Fe7Ga (I4/mmm, no. 139) was studied in AM05, where its calculated E_g equals 0.0 eV.
Within PET-MAD-S 1.6+D3(BJ) (machine-learned potential), Cd2SeS (P3m1, no. 156) (m/n superlattice, m = 3, n = 3) is found to have a κ_lat ⊥ c at room temperature of 4.682 W/m-K.
SnPtS3Se (Cm, no. 8) was studied in r²SCAN+D3(BJ), where its ΔH_f equals -0.5 eV/atom.
Within PET-MAD-S 1.6 (machine-learned potential), Rb2LaAgI6 (P-3m1, no. 164) is found to have a ΔH_f of -1.6 eV/atom.
Within TM, tetragonal Fe2B (I4/mcm, no. 140) is found to have a ΔH_f of -0.3 eV/atom. Experiment gives it a formation enthalpy of -66.9 kJ/mol, or -0.231 eV per atom (at 298 K).
Within PET-OMAD-S (machine-learned potential), Mg2CuAgSb2 (P-4m2, no. 115) is found to have a Hill shear modulus of 25.75 GPa, a Hill-averaged Young's modulus of 68.35 GPa, a max. Γ phonon freq. (computed cell) of 222.4 cm⁻¹, a ΔH_mix relative to MgAgSb (F-43m) and MgCuSb (F-43m) of 4.252 meV/atom, a polycrystalline Poisson's ratio ν (Hill average) of 0.327 and a v_L (polycrystal) of 4.053 km s⁻¹.
Cs2TlInBr4 (P2/m, no. 10) was studied in LDA, where its ΔH_f equals -1.4 eV/atom.
HgGa2Se4 (P-42m) was studied in LDA, where its frequency of the lowest Γ-point optical mode (negative values denote imaginary frequencies) equals 46.56 cm⁻¹.
Within AM05, Nb5TaIr2 (P-4m2) is found to have a calculated E_g of 0.0 eV.
Within HSE06, Mg3CdO4 (Pmmm) (on the lattice of Mg3ZnO4) is found to have a calculated lowest direct bandgap of 5.204 eV.
Within LDA, SbS (P-3m1, no. 164) is found to have an atomic volume of 24 Å³ per atom.
Within PET-OMAD-S (machine-learned potential), Ta4NbW (C2/m, no. 12) (+1.6% equibiaxial strain in (010), other strain components zero) is found to have a frequency of the lowest Γ-point optical mode (negative values denote imaginary frequencies) of 91.55 cm⁻¹.
Within HSE06, Ca2BiIO6 (R3, no. 146) is found to have a crystallographic density D_x of 5.331 g/cm³, a mean NN distance of 2.055 Å, a lattice parameter a of 5.768 Å, a lattice constant c of 16.61 Å and a mean Bi-site bond distance (CN = 3) of 2.103 Å.
Within PET-OMat-S (machine-learned potential), KNaBaSn (F-43m, no. 216) is found to have a frequency of the lowest Γ-point optical mode (negative values denote imaginary frequencies) of 78.54 cm⁻¹.
Mg2OS (Pmmn, no. 59) ((001) in-plane biaxial strain of -0.8%) was studied in HSE06, where its calculated lowest direct bandgap equals 4.355 eV.
ZnSb (P-1) was studied in mBEEF, where its electronic density of states near the Fermi level (within about 0.2 eV) equals 0.100 states/eV per atom.
Ti3N (P6322) was studied in PBEsol, where its bulk modulus K equals 169 GPa.
Within r²SCAN+D3(BJ)-ATM, Pd2AgZn (P4/mmm, no. 123) is found to have an atomic volume of 15 Å³ per atom.
NaGaSiO4 (I-4, no. 82) was studied in HSE06, where its calculated lowest direct bandgap equals 6.229 eV.
CaMg2Ga2N4 (Cm, no. 8) was studied in PBEsol+D3, where its atomic volume equals 12 Å³ per atom.
Within PBEsol, InGa2Al3Sb6 (P3m1, no. 156) ((11-20) in-plane biaxial strain of +2%) is found to have an energy relative to the unstrained structure of 6.862 meV/atom and an average in-plane stress (tensile positive) of 1.863 GPa.
NbVAg8 (Cmmm, no. 65) was studied in PET-OMat-S (machine-learned potential), where its atomic volume equals 17 Å³ per atom.
Within vdW-DF3-opt1, GaAl3P3As (R3m) is found to have an atomic volume of 21 Å³ per atom.
Ga2InNSb2 (Imm2, no. 44) was studied in LDA, where its calculated E_g equals 0.0 eV.